First-principles data

At the r2SCAN+U level, CrTcO4Cl in P-1 shows a V/N of 15 Å3/atom.
At the r²SCAN level, Zn3Au2Ag in Cmmm shows a V/N of 16 Å3/atom.
At the r2SCAN+rVV10 level, Li2KBr3 in Immm shows a V/N of 26 Å3/atom.
At the r²SCAN level, LaMg4Rh2 in P42/mnm shows a V/N of 20 Å3/atom.
According to r²SCAN, V2Cr4Ga3C3 in C2/c has a V/N of 11 Å3/atom.
According to r²SCAN, RuAgLi2F8 in Cmmm has a V/N of 12 Å3/atom.
At the r²SCAN level, Sn2AlBa2 in Ibam shows a V/N of 37 Å3/atom.
At the r²SCAN level, SnPd4Sb3 in Imm2 shows a V/N of 20 Å3/atom.
At the r2SCAN+rVV10 level, C6H18N8O6S2 in P-1 shows a V/N of 9 Å3/atom. Experiment gives it a volume of 9.19 Å³/atom (100 K, diffraction).
At the r²SCAN level, Rh9CrNb2 in P4/mmm shows a V/N of 14 Å3/atom.
At the r²SCAN level, HfNiPd in Amm2 shows a V/N of 15 Å3/atom.
According to r²SCAN, Co9FeNb2 in P4/mmm has a V/N of 12 Å3/atom.
At the r2SCAN+rVV10 level, (C4H4N2)(C6H2O2F4) in P-1 shows a V/N of 10 Å3/atom. In experiments on (C4H4N2)(C6H2O2F4) (P-1), the volume is 10.81 Å³/atom (294 K, diffraction).
According to r²SCAN, NpPtCsO6 in Imma has a V/N of 16 Å3/atom.
At the r²SCAN level, CaSbO2Cl in Cmcm shows a V/N of 17 Å3/atom.
At the r²SCAN level, Ti2Yb2O5Se2 in C2/m shows a V/N of 15 Å3/atom.
At the r²SCAN level, GaIr7 in Fm-3m shows a V/N of 14 Å3/atom.
At the r²SCAN level, Al2MgLa8 in Immm shows a V/N of 32 Å3/atom.
At the r²SCAN level, In3Pd4La2 in Cmce shows a V/N of 22 Å3/atom.
At the r²SCAN level, Mg2AlGe in P21/m shows a V/N of 19 Å3/atom.
At the r²SCAN level, Pd2TiZr3 in Cmmm shows a V/N of 19 Å3/atom.
According to r²SCAN, Sr5B4TeO14 in P4/mnc has a V/N of 13 Å3/atom. Experimentally, it has a volume of 12.52 Å³/atom (293 K, diffraction).
According to r2SCAN+rVV10, Li2KRbTe2 in P4mm has a V/N of 31 Å3/atom.
According to r²SCAN, Ga3Mg9Ca in C2/m has a V/N of 22 Å3/atom.
According to r²SCAN, Al3ZnAg2 in P63/mmc has a V/N of 16 Å3/atom.
At the r2SCAN+rVV10 level, AuKTe3 in C2/c shows a V/N of 34 Å3/atom.
According to r²SCAN, Nd4LiGe4 in Pnma has a V/N of 25 Å3/atom.
At the r²SCAN level, Ti2FeGa3 in P63/mmc shows a V/N of 15 Å3/atom.
According to r²SCAN, Al4Ag6Y in P-6m2 has a V/N of 18 Å3/atom.
According to r²SCAN, UCe4N5 in I4/mmm has a V/N of 16 Å3/atom.
At the r²SCAN level, RuNaO2 in C2/m shows a V/N of 11 Å3/atom. In experiments on RuNaO2 (R-3m), the volume is 10.84 Å³/atom (diffraction).
According to r2SCAN+rVV10, C5H10ClN3 in P212121 has a V/N of 9 Å3/atom. In the lab, it shows a volume of 9.40 Å³/atom (100 K, diffraction).